Relaxed structures from a DFT study of Mg on Y's site in Y2O3 (Ia-3)

They can include metastable forms and reference structures, such as a clean host or a free molecule. Learned potentials proposed many of the starting structures, and made any amorphous part.

A periodic cell (MgO48Y31, charge +2, net moment 1 μB), relaxed in HSE06:
80
Lattice="0 0 -10.6087 0 10.6087 0 10.6087 0 0" pbc="T T T"
Y 5.291 0.019 -10.606
Y 2.67 2.979 -10.598
O 6.774 3.918 -9.561
O 3.82 1.362 -9.544
O 1.47 6.833 -9.504
O 9.254 9.227 -9.531
O 9.533 1.524 -9.274
O 1.039 3.878 -9.258
O 6.335 6.817 -9.237
O 4.153 9.155 -9.209
O 6.684 1.034 -9.109
O 3.916 4.268 -9.129
O 9.208 6.322 -9.096
O 1.215 10.177 -8.453
Y 5.274 2.642 -8.304
Y 10.504 7.825 -8.208
Y 8.32 0.002 -7.955
Y 2.319 5.305 -7.956
Y 7.551 5.302 -7.956
Mg 3.512 10.607 -7.953
Y 10.5 2.782 -7.707
Y 5.273 7.963 -7.606
O 1.217 0.461 -7.478
O 9.208 4.288 -6.812
O 3.917 6.338 -6.782
O 6.686 9.572 -6.804
O 4.151 1.453 -6.701
O 6.332 3.792 -6.673
O 1.037 6.73 -6.654
O 9.535 9.084 -6.64
O 9.255 1.381 -6.378
O 1.471 3.774 -6.41
O 6.776 6.69 -6.352
O 3.822 9.246 -6.366
Y 7.958 2.989 -5.304
Y 0.012 5.28 -5.265
Y 5.323 5.319 -5.299
Y 2.67 7.628 -5.315
Y 7.924 8.272 -5.291
Y 5.294 10.591 -5.306
Y 2.762 2.368 -5.236
Y 10.53 10.515 -5.201
O 6.815 1.373 -4.279
O 3.83 3.928 -4.254
O 9.146 6.679 -4.251
O 1.479 9.219 -4.215
O 1.078 1.476 -4.043
O 9.562 3.803 -3.934
O 4.266 6.8 -3.926
O 6.352 9.124 -3.925
O 3.952 1.066 -3.789
O 6.703 4.254 -3.821
O 1.392 6.337 -3.8
O 9.233 9.547 -3.778
Y 5.343 2.66 -2.976
Y 0.018 7.921 -2.961
Y 2.338 0.001 -2.651
Y 3.018 5.303 -2.652
Y 8.304 5.305 -2.652
Y 7.583 10.607 -2.65
Y 0.02 2.688 -2.342
Y 5.346 7.947 -2.327
O 9.232 1.063 -1.526
O 1.391 4.273 -1.501
O 6.703 6.352 -1.48
O 3.952 9.54 -1.515
O 6.351 1.485 -1.379
O 4.268 3.809 -1.375
O 9.563 6.804 -1.368
O 1.079 9.13 -1.26
O 1.478 1.389 -1.087
O 9.144 3.929 -1.053
O 3.829 6.68 -1.05
O 6.814 9.235 -1.021
Y 10.529 0.091 -0.102
Y 2.763 8.241 -0.065
Y 7.923 2.337 -0.01
Y 0.01 5.326 -0.036
Y 5.321 5.292 -0.001
Y 7.959 7.619 -0.002

A periodic cell (MgO48Y31, charge +1), relaxed in DD-RSH-CAM:
80
Lattice="0 0 -10.6087 0 10.6087 0 10.6087 0 0" pbc="T T T"
Y 5.285 0.021 -10.582
Y 2.671 2.991 -10.602
Y 5.323 5.294 -10.602
Y 7.961 7.623 -10.602
O 3.838 1.392 -9.576
O 6.775 3.923 -9.559
O 1.482 6.823 -9.511
O 9.202 9.237 -9.549
O 9.51 1.532 -9.254
O 1.034 3.865 -9.246
O 6.342 6.806 -9.229
O 4.17 9.166 -9.202
O 6.688 1.043 -9.115
O 3.906 4.271 -9.131
O 9.227 6.364 -9.095
O 1.248 10.12 -8.507
Y 5.264 2.626 -8.309
Y 10.556 7.923 -8.227
Mg 3.254 -0.001 -7.956
Y 8.311 -0.001 -7.956
Y 2.3 5.305 -7.956
Y 7.58 5.305 -7.956
Y 10.556 2.685 -7.684
Y 5.264 7.983 -7.603
O 1.248 0.487 -7.406
O 9.227 4.244 -6.817
O 3.906 6.338 -6.781
O 6.688 9.566 -6.796
O 4.17 1.442 -6.71
O 6.342 3.802 -6.683
O 1.034 6.744 -6.665
O 9.511 9.078 -6.657
O 9.202 1.371 -6.363
O 1.482 3.786 -6.401
O 6.774 6.686 -6.352
O 3.838 9.216 -6.336
Y 2.765 2.347 -5.256
Y 7.961 2.987 -5.31
Y 0.006 5.279 -5.289
Y 5.323 5.314 -5.31
Y 2.671 7.618 -5.309
Y 7.929 8.28 -5.294
Y 10.58 10.512 -5.295
Y 5.284 10.588 -5.329
O 6.804 1.379 -4.266
O 3.832 3.917 -4.256
O 9.152 6.68 -4.247
O 1.479 9.207 -4.208
O 1.082 1.462 -4.053
O 9.564 3.81 -3.931
O 4.266 6.783 -3.92
O 6.363 9.129 -3.919
O 3.945 1.063 -3.798
O 6.703 4.254 -3.824
O 1.387 6.336 -3.811
O 9.248 9.555 -3.819
Y 5.343 2.651 -2.983
Y 0.013 7.937 -2.971
Y 2.323 0 -2.652
Y 7.605 0 -2.652
Y 3.015 5.304 -2.651
Y 8.31 5.304 -2.652
Y 0.012 2.671 -2.332
Y 5.343 7.958 -2.321
O 9.248 1.053 -1.485
O 1.387 4.272 -1.493
O 6.703 6.354 -1.479
O 3.945 9.546 -1.504
O 6.362 1.479 -1.385
O 4.266 3.826 -1.384
O 9.563 6.799 -1.372
O 1.081 9.147 -1.25
O 1.48 1.402 -1.095
O 9.151 3.928 -1.056
O 3.833 6.692 -1.047
O 6.804 9.23 -1.038
Y 10.58 0.098 -0.007
Y 7.929 2.328 -0.009
Y 0.007 5.33 -0.015
Y 2.765 8.261 -0.048

A periodic cell (MgO48Y31, charge -1), relaxed in DD-RSH-CAM:
80
Lattice="0 0 -10.6087 0 10.6087 0 10.6087 0 0" pbc="T T T"
Y 0.04 0.01 -10.575
Y 5.26 0.008 -10.563
Y 2.659 2.984 -10.594
Y 0.001 5.309 -10.608
Y 5.299 5.306 -10.604
Y 7.955 7.612 -10.604
Y 2.666 8.351 -10.559
O 3.806 1.391 -9.569
O 6.781 3.92 -9.568
O 1.487 6.693 -9.561
O 9.139 9.231 -9.562
O 9.561 1.487 -9.225
O 1.043 3.827 -9.229
O 6.35 6.789 -9.227
O 4.267 9.136 -9.219
O 6.695 1.045 -9.126
O 3.914 4.263 -9.126
O 9.228 6.36 -9.125
O 1.415 9.589 -9.096
Y 5.265 2.609 -8.304
Y 0.034 7.985 -8.308
Y 8.309 0.001 -7.958
Y 2.298 5.305 -7.959
Y 7.598 5.303 -7.959
Mg 2.973 10.597 -7.957
Y 0.033 2.623 -7.61
Y 5.264 7.998 -7.614
O 1.416 1.019 -6.821
O 9.229 4.25 -6.792
O 3.914 6.346 -6.792
O 6.694 9.563 -6.794
O 4.271 1.478 -6.695
O 6.349 3.822 -6.691
O 1.042 6.782 -6.689
O 9.558 9.121 -6.694
O 9.14 1.378 -6.354
O 1.487 3.915 -6.357
O 6.781 6.69 -6.351
O 3.802 9.223 -6.354
Y 2.667 2.257 -5.36
Y 5.261 10.605 -5.356
Y 7.953 2.998 -5.315
Y 0.002 5.3 -5.309
Y 5.301 5.305 -5.313
Y 2.658 7.626 -5.325
Y 7.948 8.313 -5.306
Y 0.04 10.598 -5.344
O 6.782 1.385 -4.265
O 3.819 3.915 -4.268
O 9.125 6.687 -4.26
O 1.481 9.217 -4.243
O 1.043 1.474 -3.937
O 9.557 3.82 -3.924
O 4.254 6.79 -3.922
O 6.345 9.124 -3.923
O 3.914 1.038 -3.827
O 6.687 4.257 -3.825
O 1.378 6.35 -3.822
O 9.226 9.562 -3.83
Y 5.297 2.643 -3.016
Y 10.607 7.963 -3.001
Y 2.297 0 -2.654
Y 7.596 0 -2.654
Y 3.001 5.304 -2.655
Y 8.305 5.306 -2.656
Y 0 2.645 -2.308
Y 5.298 7.967 -2.294
O 9.226 1.047 -1.48
O 1.377 4.26 -1.487
O 6.687 6.351 -1.484
O 3.913 9.57 -1.481
O 6.346 1.487 -1.386
O 4.255 3.822 -1.387
O 9.557 6.788 -1.385
O 1.043 9.133 -1.372
O 1.481 1.391 -1.065
O 9.124 3.922 -1.051
O 3.819 6.695 -1.042
O 6.782 9.225 -1.043
Y 7.949 2.296 -0.002

A periodic cell (MgO48Y31, net moment 1 μB), relaxed in DD-RSH-CAM:
80
Lattice="0 0 -10.6087 0 10.6087 0 10.6087 0 0" pbc="T T T"
Y 0.044 0.034 -10.576
Y 7.966 2.311 -10.604
Y 2.648 2.977 -10.586
Y 5.293 5.301 -10.6
Y 10.597 5.302 -10.602
Y 7.957 7.627 -10.596
O 6.782 3.926 -9.56
O 1.47 6.69 -9.576
O 9.178 9.239 -9.56
O 3.788 1.297 -9.521
O 4.423 8.91 -9.358
O 9.561 1.492 -9.22
O 1.042 3.824 -9.223
O 6.327 6.814 -9.209
O 6.685 1.042 -9.144
O 3.912 4.231 -9.117
O 9.219 6.37 -9.116
O 1.528 9.586 -9.106
Y 5.264 2.606 -8.285
Y 0.047 7.988 -8.301
Y 2.299 5.301 -7.958
Y 7.608 5.29 -7.952
Y 8.309 10.607 -7.96
Mg 2.859 0.151 -7.838
Y 0.01 2.646 -7.601
Y 5.337 7.91 -7.506
O 1.382 1.056 -6.798
O 9.219 4.257 -6.786
O 3.924 6.327 -6.766
O 6.7 9.552 -6.779
O 4.225 1.502 -6.675
O 6.343 3.81 -6.683
O 1.051 6.787 -6.693
O 9.569 9.13 -6.693
O 3.79 9.245 -6.503
O 9.12 1.381 -6.357
O 1.478 3.932 -6.356
O 6.793 6.672 -6.322
Y 5.258 0.012 -5.365
Y 0.019 0.007 -5.33
Y 2.641 2.296 -5.326
Y 7.952 2.999 -5.306
Y 5.294 5.282 -5.284
Y 10.606 5.309 -5.305
Y 2.647 7.632 -5.337
Y 7.965 8.322 -5.292
O 6.768 1.383 -4.274
O 9.123 6.694 -4.252
O 1.488 9.229 -4.259
O 3.812 3.919 -4.247
O 1.035 1.485 -3.927
O 9.556 3.828 -3.92
O 4.251 6.805 -3.927
O 6.336 9.13 -3.926
O 3.909 1.037 -3.829
O 6.684 4.255 -3.812
O 1.381 6.362 -3.826
O 9.223 9.568 -3.83
Y 5.293 2.653 -3.021
Y 10.596 7.96 -3.014
Y 2.289 0.015 -2.667
Y 7.607 0.007 -2.672
Y 2.991 5.303 -2.652
Y 8.3 5.311 -2.647
Y 10.604 2.657 -2.305
Y 5.296 7.968 -2.294
O 9.228 1.051 -1.472
O 1.379 4.26 -1.475
O 6.684 6.363 -1.469
O 3.899 9.572 -1.472
O 6.35 1.502 -1.396
O 4.252 3.808 -1.373
O 9.556 6.797 -1.379
O 1.019 9.136 -1.388
O 1.486 1.395 -1.063
O 9.121 3.927 -1.046
O 3.805 6.692 -1.049
O 6.775 9.251 -1.041
Y 5.295 0.097 -0.054
Y 2.568 8.301 -0.055

A periodic cell (MgO48Y31, charge +3), relaxed in DD-RSH-CAM with forces of up to 0.29 eV/Å left:
80
Lattice="0 0 -10.6087 0 10.6087 0 10.6087 0 0" pbc="T T T"
Y 2.662 2.974 -10.593
O 6.763 3.913 -9.561
O 3.855 1.357 -9.52
O 1.441 6.865 -9.48
O 9.309 9.21 -9.508
O 9.571 1.495 -9.285
O 1.034 3.904 -9.261
O 6.324 6.798 -9.236
O 4.167 9.154 -9.219
O 6.694 1.036 -9.11
O 3.906 4.268 -9.136
O 9.172 6.279 -9.121
O 1.362 10.137 -8.413
Y 5.284 2.674 -8.305
Y 10.427 7.721 -8.185
Mg 3.788 0.007 -7.956
Y 8.342 0.001 -7.955
Y 2.316 5.306 -7.955
Y 7.513 5.308 -7.953
Y 10.431 2.885 -7.723
O 1.39 0.355 -7.576
Y 5.284 7.946 -7.603
O 9.173 4.327 -6.792
O 3.906 6.35 -6.775
O 6.692 9.58 -6.8
O 4.174 1.46 -6.687
O 6.327 3.815 -6.67
O 1.034 6.707 -6.649
O 9.569 9.116 -6.627
O 9.311 1.4 -6.404
O 1.444 3.744 -6.429
O 3.844 9.259 -6.39
O 6.761 6.701 -6.348
Y 7.939 3.011 -5.287
Y 5.308 5.328 -5.291
Y 2.659 7.635 -5.314
Y 7.917 8.271 -5.291
Y 5.302 10.593 -5.278
Y 2.765 2.378 -5.218
Y 0.007 5.284 -5.245
Y 10.456 10.536 -5.101
O 6.813 1.379 -4.278
O 3.826 3.935 -4.247
O 9.145 6.681 -4.248
O 1.447 9.233 -4.226
O 1.082 1.476 -4.026
O 9.551 3.813 -3.927
O 4.25 6.803 -3.924
O 6.349 9.121 -3.921
O 3.949 1.073 -3.787
O 6.695 4.256 -3.824
O 1.39 6.342 -3.806
O 9.198 9.531 -3.739
Y 5.334 2.67 -2.975
Y 0.016 7.903 -2.963
Y 2.334 -0.001 -2.652
Y 8.295 5.306 -2.652
Y 7.548 0.003 -2.65
Y 3.007 5.305 -2.649
Y 0.016 2.706 -2.339
Y 5.331 7.943 -2.327
O 9.198 1.08 -1.56
O 1.39 4.265 -1.497
O 6.695 6.357 -1.477
O 3.947 9.539 -1.51
O 6.349 1.493 -1.379
O 4.252 3.808 -1.376
O 9.548 6.798 -1.373
O 1.079 9.134 -1.278
O 1.448 1.375 -1.076
O 9.146 3.93 -1.054
O 3.826 6.677 -1.052
O 6.816 9.229 -1.026
Y 10.458 0.074 -0.202
Y 0.011 5.327 -0.059
Y 2.759 8.232 -0.083
Y 5.304 0.019 -0.023
Y 7.916 2.343 -0.012
Y 5.307 5.284 -0.01
Y 7.937 7.599 -0.011

A periodic cell (MgO48Y31, charge +2, net moment 1 μB), relaxed in DD-RSH-CAM:
80
Lattice="0 0 -10.6087 0 10.6087 0 10.6087 0 0" pbc="T T T"
Y 5.298 0.016 -10.606
Y 2.669 2.98 -10.596
O 6.768 3.918 -9.56
O 3.844 1.367 -9.544
O 1.467 6.841 -9.5
O 9.261 9.223 -9.53
O 9.529 1.523 -9.272
O 1.036 3.886 -9.254
O 6.335 6.802 -9.234
O 4.159 9.16 -9.21
O 6.692 1.037 -9.114
O 3.91 4.264 -9.132
O 9.203 6.324 -9.104
O 1.221 10.206 -8.457
Y 5.277 2.644 -8.305
Y 10.495 7.814 -8.207
Y 2.312 5.303 -7.955
Y 7.551 5.304 -7.954
Mg 3.539 10.605 -7.951
Y 8.328 10.607 -7.956
Y 10.497 2.788 -7.707
Y 5.28 7.963 -7.605
O 1.224 0.47 -7.499
O 9.202 4.281 -6.806
O 3.911 6.343 -6.78
O 6.694 9.571 -6.796
O 4.161 1.445 -6.7
O 6.336 3.804 -6.676
O 1.036 6.722 -6.658
O 9.539 9.089 -6.64
O 9.259 1.383 -6.381
O 1.468 3.767 -6.41
O 3.844 9.239 -6.366
O 6.768 6.689 -6.349
Y 7.954 2.992 -5.301
Y 0.011 5.28 -5.269
Y 5.314 5.316 -5.301
Y 2.669 7.625 -5.314
Y 7.926 8.272 -5.296
Y 5.298 10.59 -5.302
Y 2.766 2.363 -5.233
Y 10.523 10.515 -5.193
O 6.81 1.378 -4.271
O 3.831 3.924 -4.249
O 9.15 6.679 -4.245
O 1.469 9.215 -4.214
O 1.082 1.469 -4.041
O 9.559 3.811 -3.93
O 4.263 6.791 -3.922
O 6.36 9.123 -3.919
O 3.948 1.067 -3.792
O 6.701 4.254 -3.824
O 1.391 6.338 -3.809
O 9.227 9.544 -3.784
Y 5.339 2.657 -2.979
Y 0.018 7.92 -2.966
Y 7.58 0.001 -2.65
Y 3.014 5.304 -2.651
Y 8.303 5.303 -2.651
Y 2.33 10.608 -2.651
Y 0.016 2.687 -2.336
Y 5.338 7.95 -2.323
O 9.225 1.064 -1.519
O 1.391 4.268 -1.494
O 6.702 6.355 -1.478
O 3.948 9.541 -1.509
O 6.356 1.482 -1.383
O 4.262 3.815 -1.381
O 9.558 6.797 -1.372
O 1.081 9.14 -1.26
O 1.47 1.393 -1.09
O 9.149 3.93 -1.056
O 3.832 6.682 -1.052
O 6.811 9.229 -1.032
Y 10.524 0.097 -0.104
Y 2.766 8.243 -0.071
Y 7.923 2.336 -0.009
Y 0.012 5.327 -0.036
Y 5.315 5.289 -0.001
Y 7.952 7.615 0

A periodic cell (MgO48Y31, charge +3, net moment 2 μB), relaxed in HSE06:
80
Lattice="0 0 -10.6087 0 10.6087 0 10.6087 0 0" pbc="T T T"
Y 2.662 2.971 -10.591
O 6.773 3.915 -9.563
O 3.825 1.345 -9.519
O 1.448 6.861 -9.484
O 9.297 9.205 -9.516
O 9.574 1.494 -9.282
O 1.035 3.897 -9.264
O 6.322 6.809 -9.238
O 4.17 9.141 -9.224
O 6.692 1.033 -9.104
O 3.915 4.267 -9.129
O 9.178 6.276 -9.119
O 1.292 10.146 -8.424
Y 5.286 2.668 -8.306
Y 10.435 7.729 -8.186
Mg 3.756 0.004 -7.952
Y 2.322 5.303 -7.955
Y 7.517 5.308 -7.955
Y 8.335 10.607 -7.955
Y 10.44 2.877 -7.722
O 1.325 0.381 -7.561
Y 5.287 7.945 -7.604
O 9.179 4.332 -6.795
O 3.913 6.347 -6.782
O 6.69 9.581 -6.803
O 4.177 1.473 -6.683
O 6.326 3.802 -6.673
O 1.036 6.714 -6.647
O 9.575 9.116 -6.627
O 9.299 1.404 -6.396
O 1.449 3.748 -6.424
O 3.823 9.268 -6.389
O 6.77 6.697 -6.346
Y 7.944 3.005 -5.292
Y 5.308 5.324 -5.294
Y 2.662 7.64 -5.314
Y 7.924 8.269 -5.29
Y 5.302 10.592 -5.276
Y 2.765 2.377 -5.224
Y 0.014 5.28 -5.246
Y 10.466 10.541 -5.107
O 6.816 1.373 -4.285
O 9.142 6.678 -4.252
O 3.825 3.936 -4.248
O 1.454 9.239 -4.23
O 1.079 1.488 -4.029
O 9.555 3.807 -3.931
O 4.26 6.807 -3.927
O 6.351 9.117 -3.924
O 3.953 1.069 -3.782
O 6.694 4.26 -3.821
O 1.392 6.341 -3.803
O 9.204 9.533 -3.739
Y 5.337 2.67 -2.974
Y 0.022 7.907 -2.961
Y 2.339 -0.001 -2.652
Y 7.551 0.003 -2.652
Y 3.012 5.307 -2.649
Y 8.296 5.303 -2.65
Y 0.018 2.701 -2.341
Y 5.332 7.943 -2.327
O 9.204 1.075 -1.563
O 1.392 4.266 -1.502
O 6.694 6.354 -1.483
O 3.953 9.545 -1.515
O 6.348 1.492 -1.376
O 4.257 3.802 -1.375
O 9.552 6.804 -1.372
O 1.076 9.123 -1.272
O 1.456 1.371 -1.073
O 3.826 6.675 -1.05
O 9.144 3.932 -1.048
O 6.817 9.238 -1.019
Y 10.466 0.071 -0.195
Y 0.017 5.332 -0.059
Y 2.762 8.233 -0.078
Y 5.305 0.018 -0.02
Y 7.923 2.342 -0.014
Y 5.309 5.285 -0.009
Y 7.941 7.606 -0.007

A periodic cell (MgO48Y31, charge +3), relaxed in DD-RSH-CAM with forces of up to 0.53 eV/Å left:
80
Lattice="0 0 -10.6087 0 10.6087 0 10.6087 0 0" pbc="T T T"
Y 2.658 2.995 -10.598
O 3.849 1.394 -9.571
O 6.774 3.92 -9.562
O 1.466 6.843 -9.484
O 9.245 9.225 -9.534
O 9.557 1.506 -9.264
O 1.037 3.897 -9.246
O 6.347 6.807 -9.237
O 4.18 9.178 -9.161
O 6.701 1.051 -9.114
O 3.916 4.282 -9.12
O 9.2 6.322 -9.115
O 1.321 9.992 -8.391
Y 5.291 2.661 -8.312
Y 10.483 7.824 -8.199
Mg 3.466 0.109 -8.074
Y 8.328 0.002 -7.965
Y 2.309 5.318 -7.962
Y 7.569 5.292 -7.961
Y 10.492 2.801 -7.701
Y 5.365 7.926 -7.685
O 1.339 0.276 -7.441
O 9.199 4.276 -6.807
O 3.908 6.47 -6.788
O 6.638 9.563 -6.801
O 4.165 1.413 -6.706
O 6.328 3.806 -6.677
O 1.014 6.7 -6.642
O 9.503 9.089 -6.639
O 9.257 1.385 -6.386
O 1.468 3.761 -6.415
O 6.779 6.684 -6.371
O 3.62 9.339 -6.388
Y 5.388 0.066 -5.283
Y 7.958 3.001 -5.304
Y 5.318 5.327 -5.301
Y 10.597 5.264 -5.262
Y 7.924 8.267 -5.288
Y 2.768 2.366 -5.235
Y 2.583 7.537 -5.244
Y 10.517 10.515 -5.206
O 6.819 1.382 -4.282
O 3.831 3.935 -4.253
O 9.138 6.675 -4.242
O 1.488 9.207 -4.231
O 1.095 1.46 -4.047
O 9.548 3.801 -3.93
O 4.246 6.786 -3.913
O 6.344 9.143 -3.928
O 3.968 1.06 -3.805
O 6.694 4.263 -3.833
O 1.375 6.325 -3.799
O 9.229 9.541 -3.781
Y 5.337 2.673 -2.973
Y 0.003 7.927 -2.954
Y 3.014 5.298 -2.63
Y 8.3 5.299 -2.644
Y 2.335 10.607 -2.647
Y 7.593 10.606 -2.639
Y 0.022 2.683 -2.34
Y 5.328 7.96 -2.316
O 9.231 1.058 -1.519
O 1.393 4.263 -1.492
O 6.698 6.361 -1.479
O 3.949 9.549 -1.483
O 6.368 1.49 -1.388
O 4.263 3.821 -1.38
O 9.557 6.801 -1.375
O 1.087 9.135 -1.267
O 1.472 1.391 -1.083
O 9.157 3.927 -1.054
O 3.828 6.69 -1.035
O 6.816 9.235 -1.038
Y 10.517 0.084 -0.122
Y 5.321 0.025 -0.003
Y 7.938 2.336 -0.009
Y 0.015 5.332 -0.037
Y 5.317 5.287 -0.013
Y 7.97 7.622 -0.014
Y 2.761 8.253 -0.046
